Simulation summary

With r2SCAN+D3(BJ), we obtain for Ga6PAs5 (Cm) a conduction-band effective mass of 0.05 m0.
Calculations on InYSiGeO7 (P1) with DFT (PBE) yield a conduction-band effective mass of 0.40 m0.
With r2SCAN meta-GGA, we obtain for SnGeN2 (Ima2) (+1.5% biaxial strain in the (001) plane) a conduction-band effective mass of 0.26 m0.
With DFT (PBEsol), we obtain for La3SiI5 (P-1) (remark: doubtful) a conduction-band effective mass of 0.93 m0.
In the lab, unstrained TiO2 (anatase, I41/amd) shows an electron mass of 1 m_e (approximate). Calculations on rutile titanium(IV) oxide ([001] axis strained by -2.4%, remaining dimensions unchanged) with r2SCAN meta-GGA (remark: doubtful) yield a conduction-band effective mass of 0.83 m0.
Calculations on ordered W0.5Mo0.5SSe (Pm) with rev-vdW-DF2 (remark: doubtful) yield a conduction-band effective mass of 0.57 m0.
Calculations on Al2NP (P-6m2) with DFT (PBE) yield a conduction-band effective mass of 0.16 m0.
Calculations on ordered Ge0.25Sn0.75O (Cm) (at 2 gigapascals) with DFT (PBEsol) yield a conduction-band effective mass of 0.28 m0.
With DFT (PBEsol), we obtain for ordered In0.75Al0.25N (Pm) ([100] axis strained uniaxially by -1%) a conduction-band effective mass of 0.07 m0.
With DFT (PBE), we obtain for boron subphosphide (R-3m) a conduction-band effective mass of 0.38 m0.
Calculations on MgZnSi2O6 (Cm) with DFT (PBEsol) yield a conduction-band effective mass of 0.38 m0.
Calculations on ordered Sn0.75Si0.25O2 (Cmmm) (at 20 gigapascals) with r2SCAN meta-GGA yield a conduction-band effective mass of 0.29 m0.
With DFT-LDA, we obtain for BiNa3O4 (I-42m) a conduction-band effective mass of 0.47 m0.
Calculations on ordered Cd0.75Zn0.25Te0.5Se0.5 (Amm2) with r2SCAN meta-GGA yield a conduction-band effective mass of 0.10 m0.
In experiments on Ga2O3 (alpha (corundum, rhombohedral), R-3c), the electron mass is 0.316 m_e (film, along c, infrared ellipsometry). Calculations on alpha-Ga2O3 (R-3c) (+3% biaxial strain in the (0001) plane) with optB88-vdW yield a conduction-band effective mass of 0.20 m0.
With DFT (PBEsol), we obtain for Y2GeSiO7 (C2/m) ([100] axis strained uniaxially by -3%) a conduction-band effective mass of 0.48 m0.
With r2SCAN meta-GGA, we obtain for HgCd5S6 (P3m1) (shear strain of +1.12% between the [0001] and [11-20] directions) a conduction-band effective mass of 0.13 m0.
Calculations on AlGa2PAs2 (P3m1) ((11-20) biaxial strain, ε = +0.75%) with SCAN yield a conduction-band effective mass of 0.08 m0.
With DFT (PBEsol), we obtain for ordered ZnS0.6Te0.4 (C2) a conduction-band effective mass of 0.12 m0.
With optB86b-vdW, we obtain for rubidium hydroxide (Cmcm) (shear strain of +1.5% between the [010] and [001] directions) a conduction-band effective mass of 0.44 m0.
Calculations on ordered Mg0.5Zn0.5Se (P3m1) with DFT (PBEsol) yield a conduction-band effective mass of 0.13 m0.
Calculations on K2SiO3 (C2/c) (on the lattice of K2CO3) with mBJ yield a conduction-band effective mass of 0.70 m0.
With DFT (PBE), we obtain for GeSiN2O (Cm) ([010] axis strained uniaxially by +2%) a conduction-band effective mass of 0.45 m0.
With revPBE, we obtain for orthorhombic zinc germanium dinitride (+3% (001) biaxial strain, out-of-plane dimension fixed) a conduction-band effective mass of 0.16 m0.